Calculated properties

Q: What does rVV10 give for rhombohedral La2MnNiO6 (space group R-3)?
A: The V/N is 12.0 Å³/atom.

Task: estimate the DFT-PBEsol result for ZnNi5V4O16 (zinc nickel vanadium oxide) (space group C2/m).
Answer: V/N 10.4 Å³/atom

Task: estimate the DFT-r2SCAN result for Ge3Si (space group R3m) (biaxially strained by +2% in the (0001) plane).
Answer: V/N 22.8 Å³/atom

Q: What does r2SCAN+D3(BJ) give for intermetallic YRhPdZn (space group F-43m)?
A: The V/N is 16.6 Å³/atom.

Task: estimate the MACE-MPA-0 (machine-learned potential) result for intermetallic MoGa (space group Cmcm).
Answer: lowest optical phonon frequency at Γ (imaginary shown as negative) -64.09 cm-1

Q: What does r2SCAN+rVV10 give for intermetallic MgScNi (space group I4mm)?
A: The formation enthalpy is -0.22 eV/atom.

Task: estimate the r2SCAN+rVV10 result for NiS6F2 (space group C2/m).
Answer: V/N 18.6 Å³/atom

Q: What does PET-MAD-S 1.6 (machine-learned potential) give for Hf4AuZnN2 (space group P-6m2)?
A: The V/N is 15.6 Å³/atom.

Task: estimate the r2SCAN+rVV10 result for rock-salt InN (space group Fm-3m) (+1% uniaxial strain along [111]).
Answer: calculated minimum direct energy gap 1.210 eV
In the lab, unstrained InN (P63mc) shows a band gap of 0.7 eV (300 K, direct).

Task: estimate the r2SCAN+rVV10 result for WMoSe2S2 (space group P1).
Answer: effective mass of electrons 0.67 mₑ

Q: What does DFT-HSE06 give for In5Al2P4As3 (space group R3m) (+2.4% (0001) biaxial strain, out-of-plane dimension fixed)?
A: The avg. NN distance rNN is 2.538 Å, the minimum first-shell coordination distance d_min of As is 2.467 Å and the longest As bond length in the first coordination shell is 2.670 Å.

Q: What does PET-OMAD-S (machine-learned potential) give for Na2MgZnAs2 (sodium magnesium zinc arsenide) (space group P-4m2) (remark: without LO-TO splitting)?
A: The highest Γ-point phonon frequency is 303 cm-1.

Task: estimate the DFT-PBEsol result for intermetallic Cd5Al3 (space group P4/mmm).
Answer: V/N 19.6 Å³/atom

Q: What does DFT-PBEsol give for VGe2 (vanadium germanide) (space group I4/mmm)?
A: The mean density of states in a window of roughly ±0.2 eV centred on EF is 0.426 states/eV per atom, the Fermi-surface average of vF is 4.833 10⁵ m/s, the modulus of rigidity (Hill average) is 113.7 GPa, the isotropic Young's modulus in the Voigt–Reuss–Hill (VRH) scheme is 271.2 GPa, the stiffness matrix element C11 is 232.4 GPa and the stiffness matrix element C12 is 127.1 GPa.

Q: What does MS-B86bl give for orthorhombic-II HfO2 (+2.4% (001) biaxial strain, out-of-plane dimension fixed)?
A: The calculated minimum direct energy gap is 3.724 eV.
In experiments on unstrained HfO2 (monoclinic, P21/c), the smallest direct gap is 5.61 eV (powder, 300 K, diffuse reflectance).

Q: What does SevenNet-0 (machine-learned potential) give for MgCd2ZnS4 (magnesium cadmium zinc sulfide) (space group R3m)?
A: The modulus of rigidity (Hill average) is 19.15 GPa, the isotropic Young's modulus in the Voigt–Reuss–Hill (VRH) scheme is 51.64 GPa, the stiffness matrix element C11 is 87.32 GPa, the stiffness matrix element C12 is 43.13 GPa, the stiffness matrix element C13 is 37.88 GPa and the stiffness matrix element C33 is 99.11 GPa.